Computed values

* magnesium metagermanate ilmenite: DFT-PBEsol computed band gap 3.94 eV [measured: MgGeO3 (Pbca): optical gap = 5.68 eV (polycrystal, 295 K, diffuse reflectance)]
* MoSeTe in No. 187, +2.25% biaxial strain in the (0001) plane, other dimensions held: rev-vdW-DF2 computed band gap 0.25 eV
* BaPbHf2O6 in P4/mmm, +4.5% shear strain between [110] and [001]: DFT-PBEsol computed band gap 3.32 eV
* SnGe$_{3}$SeTe$_{3}$ in No. 8, -1% biaxial strain in the (001) plane: AM05 computed band gap 0.20 eV